Computed values

Within PBEsol, CdHg3Se4 [P-43m] (-1.5% biaxial strain in the (001) plane) is found to have a volume of 29 Å³ per atom.
Within GFN1-xTB (tight binding), In3Ga2As5 [I-4m2] is found to have a volume of 26 Å³ per atom.
YKO2 [P63/mmc] (at 1.5 GPa) was studied in r²SCAN, where its volume equals 18 Å³ per atom.
berlinite (AlPO4) [P3121, no. 152] was studied in CHGNet 0.3.0 (machine-learned potential), where its volume equals 14 Å³ per atom. In experiments on it, the volume is 12.89 Å³/atom (diffraction).